DFT results

MgSO4 (space group Pmn21), Li substituting for Mg, 1 in 4 / r²SCAN / a-axis lattice constant 5.934 Å / unit-cell parameter b 4.688 Å / unit cell dimension c 4.655 Å / mean dopant-site bond length (CN = 6) 2.173 Å / volumetric strain based on volume per atom 0.841 %
PdPt₄La (space group #187), Li_{Pd}, 1 in every 6 substituted / PBEsol / energy of substitution -0.35 eV
La₃P₂ (space group #166), (11-20)-oriented surface, d_slab = 4.1 Å / r2SCAN+SOC (remark: doubtful: it includes the strain energy of another functional's geometry) / specific surface energy 0.93 J/m2
Pt₂MnTa (space group #139), (100)-oriented surface, d_slab = 3.9 Å / PBEsol+SOC / magnetization M 1.03 Bohr magnetons per atom
Ni₂Co₃Fe (space group #12), (110)-oriented surface, d_slab = 9.6 Å / r²SCAN / electronic density of states near the Fermi level (within about 0.2 eV) 0.825 states/eV per atom / degree of spin polarisation around EF -67.32 % / max. atomic spin moment ms 3.039 Bohr magnetons
Y5NiAu4 (space group P4/mmm), (110) surface, 7.5 Å film / LDA (remark: doubtful: it includes the strain energy of another functional's geometry) / specific surface energy 1.41 J/m2
ordered Sn₀.₄Ge₀.₆ (space group #12) / PBEsol / electronic density of states near the Fermi level (within about 0.4 eV) 0.125 states/eV per atom
SnBaO₃ (space group #123), In_{Sn}, biaxial ε∥ = -3% on (001), 25% In / PBEsol0 / calculated HOMO-LUMO gap 0.000 eV
CrEuO₄ (space group #141), (110)-oriented surface, d_slab = 7.7 Å / PBEsol / ⟨dNN⟩ 1.777 Å / z_max − z_min of the slab's atomic positions 7.107 Å / shortest interatomic distance 1.637 Å
Sn₄SbAs₂ (space group #121), (101)-oriented surface, d_slab = 10.5 Å / PBEsol / specific surface energy 0.50 J/m2
SnWV (space group #139) / PET-OMat-S (machine-learned potential) / B0 129 GPa
MnHgO₃ (space group #148), neutral Hᵢ, 30 atoms/cell / DSH / calculated maximum gap around the Fermi energy 2.364 eV / calculated HOMO-LUMO gap 2.364 eV / total magnetic moment per cell 1 Bohr magnetons / max. atomic spin moment ms 3.842 Bohr magnetons
VRb₂F₂Cl₄ (space group #12), (110)-oriented surface, d_slab = 22.4 Å / r²SCAN / magnetization M 0.11 Bohr magnetons per atom
Zn₅Pd₆Mg (space group #65), (010)-oriented surface, d_slab = 6.1 Å / PBEsol / work function 4.59 eV
Ba5Cr5O14 (space group P-3m1) / PBEsol0 (remark: not the ground state; doubtful) / calculated maximum gap around the Fermi energy 2.530 eV
InNiCoSb (space group #51), neutral Bᵢ, 32-atom supercell, referenced to the pure elements / HSE06 (remark: doubtful: it includes the strain energy of another functional's geometry) / formation energy E_f 1.92 eV
InScS₂ (space group #194) / rMS-RPBEl / calculated band gap 0.57 eV
Zr2VC (space group P63/mmc), (11-20) surface, 8.0 Å film / r²SCAN (remark: doubtful) / electronic density of states near the Fermi level (within about 0.2 eV) 0.641 states/eV per atom / degree of spin polarisation around EF 11.94 %
AlGa₂N₃ (space group #115), neutral Hᵢ, 48 atoms/cell / LDA / calculated maximum gap around the Fermi energy 2.456 eV / calculated HOMO-LUMO gap 0.000 eV; vs measured: AlGa2N3 (alloy, P63mc): band gap = 4.09 eV (film, photoluminescence peak)
MoTiSeTe₃ (space group #156) / optB88-vdW / electronic density of states near the Fermi level (within about 0.4 eV) 0.449 states/eV per atom
NiLuLiGe (space group #216) / PBEsol / B0 105 GPa
UO3 (space group P212121), (100) surface, 10.4 Å film / PBEsol+U / electron affinity χ 4.43 eV
BaSr5O6 (space group C2/m) / DSH / calculated maximum gap around the Fermi energy 5.831 eV / calculated HOMO-LUMO gap 5.831 eV
MoTa₂HfC₃ (space group #160), (11-20)-oriented surface, d_slab = 7.8 Å / PBEsol / work function 3.93 eV
Sc2Zr3N4 (space group P-3m1), (10-10) surface, 11.1 Å film / LDA / electronic density of states near the Fermi level (within about 0.2 eV) 0.538 states/eV per atom
MnAu4Ag (space group P4/mmm), (110) surface, 9.5 Å film / HSE06 (remark: not the ground state) / magnetization M 0.80 Bohr magnetons per atom
InAgMg₂Te₄ (space group #121), Si_{In}, 1 in every 4 substituted / r²SCAN / energy of substitution 2.17 eV
ordered HfGa₀.₅Al₁.₅ (space group #166), neutral Hf_{Ga}, 24-atom supercell, referenced to the pure elements / r²SCAN / formation energy E_f 1.93 eV
AgHfGe₂ (space group #129) / r2SCAN+D3(BJ)-ATM / electronic density of states near the Fermi level (within about 0.4 eV) 0.366 states/eV per atom
Rh₅TiSc₂B₂ (space group #127), P_{B}, 1 in every 8 substituted / r²SCAN / a-axis lattice constant 9.261 Å / unit cell dimension c 3.171 Å / mean dopant-site bond length (CN = 6) 2.346 Å / volumetric strain based on volume per atom 1.580 %
La3Au2Ag3 (space group P31m), Pd substituting for Au, 1 in 6 / PBEsol / energy of substitution -0.05 eV
HgSn₅Se₆ (space group #12), neutral V_{Sn} (site 3 of 3), 36 atoms/cell / GAM / electronic density of states near the Fermi level (within about 0.4 eV) 0.322 states/eV per atom